First-principles data

When Pt2B in Pnnm is calculated with MACE-MPA-0 (machine-learned potential), the highest zone-centre vibration of the computed cell is 605.3 cm⁻¹.

We ran DFT-PBEsol on Ti2Bi5S12 in C2/m and found that its lowest optical phonon at the zone centre (negative if imaginary) is 33.06 cm⁻¹.

We ran r2SCAN+D3(BJ) on beta-white phosphorus (under an applied pressure of 1 GPa) and found that its longest distance from P to its first shell of neighbours is 2.195 Å and its change in volume is -7.582 %.

We ran DFT-PBEsol on In4N3Sb in Pm and found that its energy of formation is 0.24 eV per atom.

In the lab, AlSb (F-43m) shows a thermal conductivity of 57 W/(m K) (300 K, handbook value). We ran DFT-PBEsol on aluminum antimonide and found that its mean lattice thermal conductivity at 300 K is 41.41 W/(m K) and its mean lattice thermal conductivity at 300 K with a single isotope of each element is 42.34 W/(m K).

When Ga2AlB3N2P4 in Cm ((001)-plane biaxial strain: +1.5%) is calculated with DFT-PBEsol, the lowest optical phonon at the zone centre (negative if imaginary) is 83.52 cm⁻¹.

We ran DFT (LDA) on Ba3CaTe4 in Cmmm and found that its volume is 38.0 Å³ per atom.

We ran PET-OMat-S (machine-learned potential) on HfTiNi2Ge4 in P4mm (under an applied pressure of 10 GPa) and found that its volume is 14.3 Å³ per atom.

When RuAlCl6 in R-3m is calculated with r2SCAN+rVV10 (remark: not the ground state), the largest spin moment on one atom is 0.756 μB.

We ran DFT-HSE06 on Mg10GdY in C2/m and found that its net moment is 0.62 μB per atom.

We ran DFT-r2SCAN on MgZn2Te3 in C2221 (remark: without LO-TO splitting) and found that its top optical phonon is 268 cm⁻¹.

We ran DFT-r2SCAN on Mg3HgS4 in P-43m ((110)-plane biaxial strain: +3%) and found that its energy relative to the unstrained cell is 12.66 meV/atom and its mean in-plane stress, positive in tension is 2.888 GPa.